Computed values

Measurements on CaFe3O5 (Cmcm) find a volume of 10.62 Å³/atom (diffraction). At the DFT (r2SCAN) level, CaFe3O5 in Cmcm shows an average volume per atom of 10 Å³/atom.
According to r²SCAN+rVV10, Ba2HfZrTe6 in Pmc21 has an average volume per atom of 33 Å³/atom.
At the DFT (r2SCAN) level, CaYNi4Si4 in P4/mmm shows an average volume per atom of 15 Å³/atom.
According to DFT (r2SCAN), K2ReCl4F2 in I4/mmm has an average volume per atom of 24 Å³/atom.
According to DFT (r2SCAN), LaLuAl2O6 in Pmn2_1 has an average volume per atom of 10 Å³/atom.
At the DFT (r2SCAN) level, Nb5FeB2 in I4/mcm shows an average volume per atom of 14 Å³/atom.
According to r²SCAN+rVV10, TiICl2 in C2/m has an average volume per atom of 28 Å³/atom.
Experimentally, PtO (P42/mmc) has a volume of 12.34 Å³/atom (diffraction). According to rev-vdW-DF2, PtO in P4_2/mmc has an average volume per atom of 13 Å³/atom.